When NbW2Ge3Si3 (I4mm, tetragonal) (-2% biaxial strain in the (100) plane) is calculated with DFT (r2SCAN), the D(E) averaged from about 0.2 eV below to about 0.2 eV above EF is 0.221 states/eV per atom and the average in-plane normal stress (+ tensile, − compressive) is -8.221 GPa. We ran SevenNet-l3i5 (machine-learned potential) on HfZrTiN3 (I4mm, tetragonal) (+1.5% biaxial strain in the (100) plane) and found that its V/N is 11.5 Å3/atom. Experiment gives unstrained ZnO (wurtzite, P63mc) a band gap of 3.2 eV. When wurtzite ZnO (P6_3mc, hexagonal) (-1.6% uniaxial strain along [1-100]) is calculated with DFT (LDA), the calculated minimum direct energy gap is 0.641 eV. When AgMg3 (P63/mmc) is measured, a = 4.88, c = 7.79 Å. When AgMg3 (P6_3/mmc, hexagonal) is calculated with DFT (PBEsol), the ρ is 3.849 g cm⁻³, the mean NN distance is 2.964 Å, the unit-cell parameter a is 6.081 Å, the lattice parameter c is 4.870 Å and the average of the 12 shortest interatomic distances from the Mg site is 3.026 Å. As measured, Si3N4 (amorphous) at ambient pressure has an electronic permittivity of 4.2. We ran DFT (PBE) on willemite-II Si3N4 (at 15 GPa) and found that its lowest Γ-point phonon frequency excluding acoustic modes (imaginary reported as negative) is 272.9 cm-1 and its ε∞ (isotropic average) is 4.601. We ran DFT (PBE) on MnB4 (Immm, orthorhombic) (no spin) and found that its D(E) averaged from about 0.4 eV below to about 0.4 eV above EF is 0.305 states/eV per atom. When Cd2AsBr (P3m1, trigonal) (on the lattice of Cd2AsCl) is calculated with SevenNet-0 (machine-learned potential), the lowest Γ-point phonon frequency excluding acoustic modes (imaginary reported as negative) is 31.36 cm-1. We ran DFT (PBE) on α-Al2S3 (+1% biaxial strain in the (0001) plane) and found that its static relative permittivity is 8.5. We ran MACE-MPA-0 (machine-learned potential) on RuNi2Si (Fm-3m) and found that its second-order elastic constant C11 is 121.2 GPa, its second-order elastic constant C12 is 222.7 GPa and its second-order elastic constant C44 is -7.40 GPa. When AuNiSn2 (P3m1, trigonal) is calculated with SevenNet-l3i5 (machine-learned potential), the Hill-averaged shear modulus GH is 21.66 GPa, the Young's modulus E in the Hill approximation is 60.18 GPa, the second-order elastic constant C11 is 116.8 GPa, the second-order elastic constant C12 is 81.31 GPa, the second-order elastic constant C13 is 73.81 GPa and the second-order elastic constant C33 is 121.0 GPa. When CrN (P6_3/mmc, hexagonal) (on the lattice of WN) is calculated with rSCAN, the magnetic moment is 1.50 μ_B/atom. In experiments on Bi2Se3 (R-3m), the volume is 28.38 Å³/atom (diffraction). When rhombohedral Bi2Se3 (R-3m) is calculated with MACE-MPA-0+D3(BJ) (machine-learned potential), the V/N is 28.3 Å3/atom. When AuInSe2 (P3m1, trigonal) is calculated with DFT (PBE), the ρ is 6.584 g cm⁻³, the mean NN distance is 2.612 Å, the unit-cell parameter a is 4.363 Å and the average of the 4 shortest interatomic distances from the In site is 2.715 Å. Measurements on Ta (Im-3m) find a bulk modulus of 200 GPa. We ran DFT (r2SCAN) on bcc Ta and found that its bulk modulus is 202 GPa. When In8Se7S (Cm) is calculated with MACE-MPA-0+D3(BJ) (machine-learned potential), the formation enthalpy is -0.51 eV per atom. When LuAlO3 (R32) is calculated with revPBE, the conduction-band effective mass is 0.43 m₀. We ran DFT (PBEsol) on a sheet of PtTe2 and found that its mean NN distance is 2.684 Å, its height difference Δz between the highest and lowest atoms is 2.772 Å, its unit-cell parameter a is 3.980 Å and its average of the 3 shortest interatomic distances from the Te site is 2.684 Å. We ran PBE+U on rutile NiF2 (+0.8% biaxial strain in the (001) plane) and found that its magnetic moment is 0.00 μ_B/atom. When SnGe2N4 (P2_1/m, monoclinic) (-1.5% biaxial strain in the (100) plane) is calculated with DFT (r2SCAN), the unit-cell parameter a is 8.329 Å, the b lattice parameter is 3.143 Å, the lattice parameter c is 8.220 Å, the ρ is 5.611 g cm⁻³, the mean NN distance is 1.857 Å and the minimum first-shell distance around N is 1.827 Å. When SnHg4SeTe4 (R3m, rhombohedral) is calculated with DFT (LDA), the formation enthalpy is -0.14 eV per atom. We ran DFT (PBEsol) on Al2InGa3As6 (P31m, trigonal) and found that its V/N is 23.5 Å3/atom. When NaSbTe2 (P3m1, trigonal) is calculated with PET-OMat-S (machine-learned potential), the second-order elastic constant C44 is 4.46 GPa, the Poisson's ratio (Voigt–Reuss–Hill average) is 0.321, the longitudinal wave velocity of the polycrystalline aggregate is 2.473 km/s, the vt (polycrystal) is 1.269 km/s and the θD from elastic constants is 122.7 K. When Al3N2As (P3m1, trigonal) (on the lattice of Al3N2P) is calculated with LAK, the D(E) averaged from about 0.2 eV below to about 0.2 eV above EF is 0.114 states/eV per atom. When AlBSb2 (P3m1) is calculated with DFT (r2SCAN) (remark: doubtful: the result may have an error that comes from the set-up or the analysis), the avg. 1NN shell distance (Sb site) is 2.469 Å.